formula & space group & measured & functional & remark & average volume per atom [A^3/atom] \\
\hline
CdI2-type FeI$_{2}$ & - & - & rev-vdW-DF2 & not the ground state & 30 \\
Ba2CuWO6 & I4/m & volume = 13.37 Å³/atom (diffraction) & GGA-PBE & - & 14 \\
CSi$_{3}$ & R3m, #160 & - & PET-OMAD-S (machine-learned potential) & - & 15 \\
Na$_{3}$BaSr$_{2}$P$_{3}$ & Amm2, #38 & - & GGA-PBE & - & 27 \\
A15 Nb$_{3}$Si & Pm-3n, #223 & Nb3Si (Pm-3m): volume = 18.79 Å³/atom (diffraction) & r²SCAN & - & 17 \\
ordered Zr$_{0.5}$Ti$_{0.5}$O$_{2}$ & I4$_{1}$/a, #88 & - & SevenNet-0 (machine-learned potential) & - & 11 \\
Zn$_{2}$SnSiN$_{4}$ & Pc, #7 & - & PW91 & - & 12 \\
4H-Ge & P63/mmc & Ge (Fd-3m): volume = 22.64 Å³/atom (298 K, diffraction) & GGA-PBE & - & 24 \\
CuAu-ordered In$_{0.5}$Ga$_{0.5}$P & - & - & GFN1-xTB (tight binding) & - & 24 \\
TaNSe & P4/nmm & - & GGA-PBE & - & 14 \\
wurtzite ZnO & P63mc & volume = 11.80 Å³/atom (diffraction) & GGA-PBE & - & 12 \\
Mn$_{3}$InC & Pm-3m, #221 & - & GGA-PBEsol & - & 12 \\
MoReS$_{4}$ & Pmmn, #59 & - & PBE+D3(BJ) & - & 17 \\
GaAl2As3 & Imm2 & - & PET-MAD-S 1.6 (machine-learned potential) & - & 23 \\
ordered Sn$_{0.125}$Si$_{0.375}$Ge$_{0.5}$ & Amm2, #38 & - & r²SCAN & - & 23 \\
ZnHfO$_{3}$ & R3c, #161 & - & PET-OMat-S (machine-learned potential) & - & 12 \\
CuAu-ordered GaAlAs2 & P-4m2 & - & r²SCAN & - & 23 \\
WMoS3Se & Cm & - & PET-MAD-S 1.6+D3(BJ) (machine-learned potential) & - & 18 \\
Cs$_{2}$YAsSe & P-6m2, #187 & - & PET-OMAD-S (machine-learned potential) & - & 43 \\
zinc-blende InAs & F-43m & volume = 27.79 Å³/atom (diffraction) & GFN1-xTB (tight binding) & - & 28 \\
ordered Sn$_{0.75}$Si$_{0.25}$O$_{2}$ & Cmmm, #65 & - & LDA & - & 11 \\
α-cristobalite SiO2 & P43212 & volume = 14.11 Å³/atom (10 K, diffraction) & MACE-MPA-0+D3(BJ) (machine-learned potential) & - & 14 \\
In5PAs4 & R3m & - & PET-OMat-S (machine-learned potential) & - & 29 \\
C54 TiSi2 & Fddd & volume = 14.14 Å³/atom (diffraction) & PET-MAD-S 1.6 (machine-learned potential) & - & 14 \\